DFT results

| Crystal | Space group | Functional | Result | measured |
|---|---|---|---|---|
| PtS2 | P63mc | rev-vdW-DF2 | average κL at 300 K 84.20 W m-1 K-1; lattice thermal conductivity perpendicular to the c axis at 300 K 124.7 W m-1 K-1; κL along the c axis at 300 K 3.174 W m-1 K-1; mean κ_lat of the monoisotopic crystal at T = 300 K 88.08 W m-1 K-1 | PtS2 (P-3m1): thermal conductivity = 85.6 W/(m K) (film, 4 nm, in the basal plane, 295 K, optothermal Raman) |
| Y6Si3TeS2 | C2/m, no. 12 | DFT-PBEsol | enthalpy of formation -1.35 eV atom⁻¹ | - |
| Cu3Ta | P4/mmm, no. 123 | BEEF-vdW | N(E) within ~0.2 eV of EF 0.613 states/eV per atom; average band velocity magnitude at EF 4.977 10⁵ m/s | - |
| Li2TaBiO6 | R3 | DFT-PBEsol | enthalpy of formation -2.00 eV atom⁻¹ | - |